Simulation summary

When In5GaP5As [P3m1] (-2% biaxial strain in the (11-20) plane) is calculated with DFT-PBEsol (remark: without LO-TO splitting), the highest zone-center phonon is 367 cm-1.
We ran DFT-PBEsol on rocksalt ZrN [Fm-3m] (+4.5% shear strain between [001] and [110]) (remark: without LO-TO splitting) and found that its highest zone-center phonon is 503 cm-1.
When Na2MoO2S2 [C2/c] is calculated with DFT-PBEsol (remark: doubtful: it relaxed to a cell whose proportions differ from the given one's by over 8%; without LO-TO splitting), the highest zone-center phonon is 880 cm-1.
We ran BEEF-vdW on Cs2AgAuTe2 [P-6m2] (-0.5% uniaxial strain along [0001]) (remark: without LO-TO splitting) and found that its highest zone-center phonon is 116 cm-1.
When In2GaP2As [I-4m2] (+3% biaxial strain in the (001) plane) is calculated with DFT (r2SCAN) (remark: without LO-TO splitting), the highest zone-center phonon is 316 cm-1.
When Ti2Ru3Ga [P4/mmm] is calculated with hybrid DFT (HSE06) (remark: without LO-TO splitting), the highest zone-center phonon is 368 cm-1.
As measured, unstrained SnO2 (rutile (cassiterite), P42/mnm) has a highest zone-centre phonon of 773 cm⁻¹ (Raman). We ran PET-MAD-S 1.6 (machine-learned potential) on pyrite-type SnO2 [Pa-3] (-0.5% uniaxial strain along [111]) (remark: without LO-TO splitting) and found that its highest zone-center phonon is 665 cm-1.
We ran r2SCAN+D3(BJ) on AlBiSe [P21/m] (+1.2% uniaxial strain along [010]) (remark: without LO-TO splitting) and found that its highest zone-center phonon is 391 cm-1.
We ran r2SCAN+D3(BJ)-ATM on LiCuIn2Te4 [I-42m] (remark: without LO-TO splitting) and found that its highest zone-center phonon is 350 cm-1.
When MgCdZn5Se7 [R3m] is calculated with DFT-PBEsol (remark: without LO-TO splitting), the highest zone-center phonon is 324 cm-1.
When Cu2AlBSe4 [I-4] (+3% uniaxial strain along [001], other dimensions held) is calculated with hybrid DFT (HSE06) (remark: without LO-TO splitting), the highest zone-center phonon is 547 cm-1.
When Sc2BiO2 [I4/mmm] (on the lattice of Y2BiO2) is calculated with SevenNet-0 (machine-learned potential) (remark: without LO-TO splitting), the highest zone-center phonon is 342 cm-1.
When ordered Sr3Si0.5Ge0.5O [Imm2] (at 1 GPa) is calculated with PET-OMAD-S (machine-learned potential) (remark: without LO-TO splitting), the highest zone-center phonon is 365 cm-1.
We ran DFT-PBEsol on Nb4AuAlC2 [P-6m2] (remark: without LO-TO splitting) and found that its highest zone-center phonon is 658 cm-1.
When ordered NbW0.5Mo0.5 [Pmmm] is calculated with vdW-DF2 (remark: without LO-TO splitting), the highest zone-center phonon is 255 cm-1.
We ran PET-MAD-S 1.6 (machine-learned potential) on ordered MgSi0.5Sn0.5 [I4/mmm] (remark: without LO-TO splitting) and found that its highest zone-center phonon is 249 cm-1.